Q: What does DFT-r2SCAN give for wurtzite boron monophosphide (P63mc, hexagonal) (+1% [11-20] uniaxial strain)?
A: The cell parameter a is 3.193 Å, the unit-cell edge length c is 5.288 Å, the density is 2.956 g/cm3, the average nearest-neighbor distance is 1.958 Å, the smallest first-neighbour distance of phosphorus is 1.958 Å and the largest P–ligand distance in the first coordination shell is 1.980 Å.
When unstrained BP (cubic, F-43m) is measured, the density is 2.9 g/cm³ (298 K).

Task: estimate the PBEsol+DMFT result for TaPd2Zn (P4/mmm, tetragonal).
Answer: maximum PM-phase persistent d-shell moment 0.000 μ_B, maximum instantaneous local moment of a d shell 0.683 μ_B and mass enhancement m*/m 1.009

Task: estimate the MS2 result for LaCoH6 (R-3m).
Answer: volume 8 Å^3/atom

Q: What does DFT-r2SCAN give for lead hafnium oxide (P21/m, monoclinic)?
A: The Debye characteristic temperature from elastic data is 313.0 K.

Q: What does DFT-PBEsol give for LiLa2CuO2Se2 (P-4m2, tetragonal) (fixed LiLa2CuO2S2 cell)?
A: The ε_s is 16.

Task: estimate the DFT (LDA) result for Ti2CdCl4 (C2/m) (at 2 GPa) (remark: without LO-TO splitting).
Answer: ω_max(Γ) 419 cm^-1

Task: estimate the r2SCAN+SOC result for MoVAl6 (P4/mmm).
Answer: density of states within about 0.2 eV of the Fermi energy 0.451 states/eV per atom

Task: estimate the SCAN result for NbH (Cccm).
Answer: density of states within about 0.2 eV of the Fermi energy 0.255 states/eV per atom and Fermi-surface average of v_F 6.531 10⁵ m/s

Q: What does DFT-PBEsol give for Mg3Ir2Cu (Cmmm, orthorhombic)?
A: The lowest zone-center optical phonon frequency (negative if imaginary) is 60.58 cm^-1.

Q: What does r2SCANh give for LuScS2BrCl (Pmm2, orthorhombic)?
A: The computed energy band gap is 3.1 eV.

Task: estimate the optB88-vdW result for MgPtPdSn (Pmmm, orthorhombic).
Answer: density of states within about 0.2 eV of the Fermi energy 0.363 states/eV per atom and Fermi-surface average of v_F 8.378 10⁵ m/s

Task: estimate the DFT-r2SCAN result for Ru2AuAl3 (Cmmm, orthorhombic) (remark: without LO-TO splitting).
Answer: ω_max(Γ) 346 cm^-1

Q: What does PET-OMat-S (machine-learned potential) give for Ba2LiAuAs2 (P-6m2) (-2% biaxial strain in the (10-10) plane)?
A: The lowest zone-center optical phonon frequency (negative if imaginary) is 59.46 cm^-1.

Q: What does CAM-B3LYP give for Zn2Ge2P2SbAs (P1, triclinic)?
A: The computed energy band gap is 3.6 eV.

Task: estimate the DFT-r2SCAN result for LiRhO2 (Fd-3m).
Answer: heat of formation -1.5 eV atom⁻¹

Q: What does AM05 give for NbPtAg4 (F-43m, cubic) (fixed NbPtCu4 cell)?
A: The density of states within about 0.2 eV of the Fermi energy is 0.582 states/eV per atom.

Task: estimate the DFT-PBEsol result for MnCaSe2 (R-3m, rhombohedral) (remark: not the ground state; without LO-TO splitting).
Answer: ω_max(Γ) 221 cm^-1

Task: estimate the vdW-DF2 result for CdV2Te4 (C2/m).
Answer: heat of formation -0.2 eV atom⁻¹

Task: estimate the DFT-r2SCAN result for BiGaO3 (R3c) (on the lattice of BiAlO3).
Answer: average nearest-neighbor distance 1.988 Å and average nearest-neighbor distance at the 6-coordinate Ga site 1.945 Å

Q: What does TASK give for SrBi2HfO6 (R3, rhombohedral) (remark: doubtful)?
A: The harmonic mean of the directional hole effective masses is 4.594 m_0.

Q: What does PBEsol+SOC give for IrCoAl2 (Fm-3m, cubic)?
A: The density of states within about 0.2 eV of the Fermi energy is 0.447 states/eV per atom.

Task: estimate the DFT-r2SCAN result for Mg4Au4GaHg3 (P-43m, cubic) (remark: without LO-TO splitting).
Answer: ω_max(Γ) 228 cm^-1

Q: What does PET-OMat-S+D3(BJ) (machine-learned potential) give for H4NF-I (at p = 6 GPa)?
A: The volume is 8 Å^3/atom.
Experiment gives H4NF (P63mc) at ambient pressure a volume of 10.17 Å³/atom (diffraction).

Task: estimate the r2SCAN+D3(BJ) result for Mg2Cd2Zn2SeS5 (P1, triclinic).
Answer: harmonic mean of the directional hole effective masses 0.479 m_0

Task: estimate the PBEsol+SOC result for Y3PSe2 (P-3m1, trigonal) (remark: doubtful: it includes the strain energy of another functional's geometry).
Answer: heat of formation -1.8 eV atom⁻¹

Task: estimate the PET-OMAD-S (machine-learned potential) result for ScPdSi (P-6m2, hexagonal).
Answer: volume 16 Å^3/atom

Q: What does DFT-PBEsol give for CoAl3 (P63/mmc, hexagonal)?
A: The elastic constant C33 is 300.1 GPa, the elastic constant C44 is 66.32 GPa, the Poisson's ratio (Voigt–Reuss–Hill average) is 0.282, the longitudinal acoustic velocity (polycrystalline average) is 7.359 km/s, the transverse acoustic velocity v_T in polycrystalline form is 4.054 km/s and the Debye characteristic temperature from elastic data is 561.5 K.

Q: What does DFT-PBEsol give for Mg2CdTe3 (Cmc21, orthorhombic)?
A: The lowest zone-center optical phonon frequency (negative if imaginary) is 31.74 cm^-1.

Task: estimate the DFT-PBEsol result for Mg6ZnO7 (Immm) (remark: without LO-TO splitting).
Answer: ω_max(Γ) 652 cm^-1

Q: What does rev-vdW-DF2 give for HfZrTiS6 (Cm, monoclinic)?
A: The harmonic mean of the directional hole effective masses is 0.694 m_0.

Q: What does BEEF-vdW give for SrCaAuBi (F-43m, cubic)?
A: The bulk modulus is 35 GPa.

Task: estimate the DFT-HSE06 result for Pt5Au (P-62m) (on the lattice of Pt5Cu).
Answer: density of states within about 0.2 eV of the Fermi energy 1.169 states/eV per atom